{"compound": "phosphorus pentaselenide", "space_group": "P2₁/c", "method": "r²SCAN+D4", "volume per atom [Å^3/atom]": 27.2, "measured": "volume 26.97 Å³/atom (295 K, diffraction)"}
{"compound": "Ga₄SnS₇", "space_group": "Pc", "method": "r²SCANh", "formation energy per atom [eV atom⁻¹]": -0.80}
{"compound": "wolframite-type iron tungstate", "method": "r2SCAN", "E_coh [eV atom⁻¹]": 6.03}
{"compound": "lanthanum copper oxytelluride", "space_group": "P4/nmm", "system": "single point on the r2SCAN geometry", "method": "B3LYP", "calculated energy gap [eV]": 2.65, "measured": "band gap 2.29 eV (powder, 293 K, diffuse reflectance)"}
{"compound": "monoclinic potassium lutetium tungstate", "method": "HSEsol", "unit-cell edge length a [Å]": 10.556, "lattice parameter b [Å]": 10.212, "unit cell dimension c [Å]": 7.398, "lattice angle β [degrees]": 130.85, "measured": "a = 10.576, b = 10.214, c = 7.487 Å (single crystal, single-crystal X-ray diffraction, on the paper's own axes)"}
{"compound": "A15 niobium-germanium", "method": "revPBE", "volume per atom [Å^3/atom]": 17.4, "measured": "volume 17.25 Å³/atom (diffraction)"}
{"compound": "Cu₄O₃", "space_group": "I4₁/amd", "method": "r²SCAN0", "calculated energy gap [eV]": 3.75, "measured": "Cu4O3 (I41/amd): optical gap 1.37 eV (the onset of strong absorption, above a weaker tail, at room temperature, by optical absorption, on a film)"}
{"compound": "Tb₄GaSbS₉", "space_group": "Aea2", "system": "single point on the r2SCAN geometry", "method": "r²SCAN0", "remark": "4f levels left out", "calculated energy gap [eV]": 4.04, "measured": "band gap 2.44 eV (orthorhombic)"}
{"compound": "chromium hexacarbonyl", "space_group": "Pnma", "method": "BEEF-vdW", "calculated energy gap [eV]": 3.52}
{"compound": "chalcopyrite copper indium sulfide", "space_group": "I4̄2d", "method": "r²SCANh", "θ_D [K]": 291, "measured": "Debye temperature 273 K (chalcopyrite, low-temperature limit, T to 0 K)"}
{"compound": "rock-salt TmTe", "space_group": "Fm-3m", "system": "4f electrons in the valence", "method": "r²SCAN+U", "polycrystalline shear modulus G [GPa]": 28.9, "isotropic Young's modulus [GPa]": 70.2, "orientation-averaged Poisson's ratio": 0.214, "elastic constant C11 [GPa]": 101, "elastic constant C12 [GPa]": 10.8, "elastic constant C13 [GPa]": 10.8, "measured": "C11 102 GPa, C12 6 GPa"}
{"compound": "Pb₄Ga₄GeS₁₂", "space_group": "P4̄2₁c", "system": "single point on the r2SCAN geometry", "method": "r²SCAN0", "calculated minimum direct energy gap [eV]": 4.13, "measured": "band gap 2.35 eV (optical spectrum)"}